DFT results

Formula	Space group	Case	expt.	Method	Result
LaCoGe3	I4mm	-	volume = 18.67 Å³/atom (diffraction)	DFT-r2SCAN	average volume per atom 18.5 A^3/atom
ZnB2O4	I4/m	-	-	DFT-r2SCAN	effective mass of electrons 0.63 m0
YGaPbSi	P4/mmm	-	-	DFT-PBEsol	second-order elastic constant C$_{33}$ 95.53 GPa; second-order elastic constant C$_{44}$ 22.63 GPa; ν (Hill average) 0.312; longitudinal sound speed in the polycrystalline material 3.701 km s⁻¹; shear sound speed (polycrystalline) 1.934 km s⁻¹; Debye temperature (elastic) 231.7 K
Li2GaMnSe4	P2/m	spins alternating (001) planes	-	N12	total magnetic moment per atom 0.00 μB/atom